Simulation summary

We ran PBE on Nb2AlC MAX phase and found that its computed E_g is 0.0 eV. In experiments on Nb2AlC (P63/mmc), the band gap is 0 eV (MAX phase, a metal, no gap).
We ran G₀W₀@r2SCAN on KLaS2 (space group R-3m) and found that its min. E_g^dir (G0W0, r2SCAN start) is 4.43 eV and its minimum direct gap minus fundamental gap from G0W0 on top of r2SCAN is 0.33 eV.
When tetragonal RuRhAs (space group P4/nmm) is calculated with r2SCAN, the calculated density is 10.01 g cm⁻³, the energy above the convex hull of competing phases is 149 meV per atom, the cohesive energy is 5.10 eV atom⁻¹ and the N(E_F) is 0.88 per eV per atom.
When monoclinic potassium dithioferrate (KFeS2) (space group P2_1/c) is calculated with r2SCAN, the cell volume per atom is 25 A^3/atom. In experiments on KFeS2 (C2/c), the volume is 24.80 Å³/atom (diffraction).